{"compound": "B6NP5", "space_group": "Pmm2", "method": "GFN1-xTB (tight binding)", "atomic volume [A^3/atom]": 10.9}
{"compound": "magnesium nickel selenide Mg2NiSe4", "space_group": "Imma, no. 74", "method": "DFT-HSE06", "calculated band gap E_g [eV]": 0.00}
{"compound": "ThMn2Si2", "space_group": "I4/mmm", "system": "spins parallel", "method": "DFT-r2SCAN", "remark": "doubtful", "atomic volume [A^3/atom]": 16.7, "lab value": "ThMn2Si2 (I4/mmm): volume 16.97 Å³/atom (diffraction)"}
{"compound": "Al4Bi3Sb", "space_group": "I4mm", "method": "DFT-HSE06", "remark": "doubtful: it relaxed to a cell whose proportions differ from the given one's by over 8%", "calculated band gap E_g [eV]": 0.00}
{"compound": "C28H10F8S4", "space_group": "P2_1/c, no. 14", "method": "r²SCAN+D3(BJ)+SOC", "atomic volume [A^3/atom]": 11.3, "lab value": "volume 11.56 Å³/atom (153 K, diffraction)"}
{"compound": "Br2 Cl2 Li1 Tl1", "space_group": "Cm, no. 8", "method": "B1WC", "calculated band gap E_g [eV]": 2.61}
{"compound": "La-Pd compound LaPd5", "space_group": "F-43m, no. 216", "method": "vdW-DF-cx", "density of states N(E) averaged over approximately E_F ± 0.2 eV [states/eV per atom]": 0.881}
{"compound": "Se1 Te1 Zr1", "space_group": "P2_1/m, no. 11", "method": "r²SCAN+D3(BJ)", "minimum distance from Zr to any other atom [Å]": 2.679}
{"compound": "In2 Se3 Sn3 Te3", "space_group": "C2/m, no. 12", "method": "MACE-MPA-0 (machine-learned potential)", "remark": "without LO-TO splitting", "top zone-centre optical mode [cm⁻¹]": 127}
{"compound": "C4H9NS3", "space_group": "P2_12_12_1, no. 19", "method": "HSE06+D3", "ρ [g/cm³]": 1.348, "mean distance to the closest neighbouring atom [Å]": 1.200, "a-axis lattice constant [Å]": 6.093, "length of lattice vector b [Å]": 8.097, "unit-cell edge length c [Å]": 16.71, "S-site bond distance averaged over the first neighbor shell [Å]": 1.555}
{"compound": "Ta2Nb2CN", "space_group": "P3m1", "method": "DFT-r2SCAN", "E_f [eV per atom]": -0.82}
{"compound": "Ta2Nb7", "space_group": "C2/m", "system": "at 4 GPa", "method": "r²SCAN+rVV10", "calculated band gap E_g [eV]": 0.00}
{"compound": "copper tin zinc oxide Cu2SnZnO4", "space_group": "P2/m, no. 10", "system": "pressure: 16 GPa", "method": "DFT-HSE06", "calculated lowest direct band-gap energy E_dir [eV]": 2.187, "50th-percentile optical transition energy [eV]": 7.541}
{"compound": "At2 Cl2 Cs2 Ge1", "space_group": "I4/mmm, no. 139", "method": "DFT-PBEsol", "bulk elastic modulus [GPa]": 16}
{"compound": "niobium molybdenum cadmium carbide NbMoCdC", "space_group": "P-3m1, no. 164", "method": "r²SCAN+SOC", "density of states N(E) averaged over approximately E_F ± 0.2 eV [states/eV per atom]": 0.565}
{"compound": "hafnium zirconium oxide Hf3ZrO8", "space_group": "P-4m2, no. 115", "method": "TPSS", "remark": "doubtful: it includes the strain energy of another functional's geometry", "E_f [eV per atom]": -3.55}